Q: What does HSE06@PBE give for SrCaSTe (space group R3m) (uniaxial [0001] strain of +1%)?
A: The calculated E_g^dir is 3.175 eV.

Q: What does PBE give for BaSr₂Sn₃O₆ (space group C2) (under biaxial strain of -3.6% in the (001) plane, other dimensions fixed) (remark: doubtful: the gap is so narrow that the bands may be crossed or inverted)?
A: The calculated bandgap is 0.04 eV.

Task: estimate the PET-MAD-S 1.6 (machine-learned potential) result for Cs4WSO6 (space group P3).
Answer: V/N 26.1 A^3/atom

Q: What does PBE give for NaLi3C2O6 (space group C2/m)?
A: The V/N is 11.5 A^3/atom.

Task: estimate the PBE+D3(BJ) result for W₂S₃Se (space group P3m1).
Answer: a-axis lattice constant 3.184 angstrom, lattice parameter c 12.29 angstrom, crystallographic density D_x 8.352 g/cm³, ⟨d_NN⟩ 2.430 angstrom, smallest first-neighbour distance of selenium 2.527 angstrom and longest center-to-vertex distance in the Se coordination polyhedron 2.527 angstrom

Task: estimate the r2SCAN result for LaAlTa₂O₈ (space group C2) (ε_biax = +1% in the (100) plane) (remark: doubtful).
Answer: directionally averaged hole effective mass (harmonic mean) 2.813 m_e

Q: What does PET-OMat-S (machine-learned potential) give for TaNb₄P₅ (space group R-3m)?
A: The V/N is 16.5 A^3/atom.

Experiment gives NiAl (Pm-3m) a shear modulus of 71.5 GPa (polycrystal, 295 K), a Young's modulus of 184 GPa (B2, 298 K), a C11 of 212 GPa and a C12 of 143.2 GPa (single crystal).
Q: What does LDA give for CsCl-type nickel monoaluminide?
A: The density of electronic states g(E) within roughly 0.2 eV on either side of the Fermi level is 0.394 states/eV per atom, the average electron speed at the Fermi level is 7.305 10⁵ m/s, the Hill shear modulus is 83.33 GPa, the isotropic Young's modulus in the Voigt–Reuss–Hill (VRH) scheme is 217.5 GPa, the second-order elastic constant C11 is 240.8 GPa and the second-order elastic constant C12 is 158.7 GPa.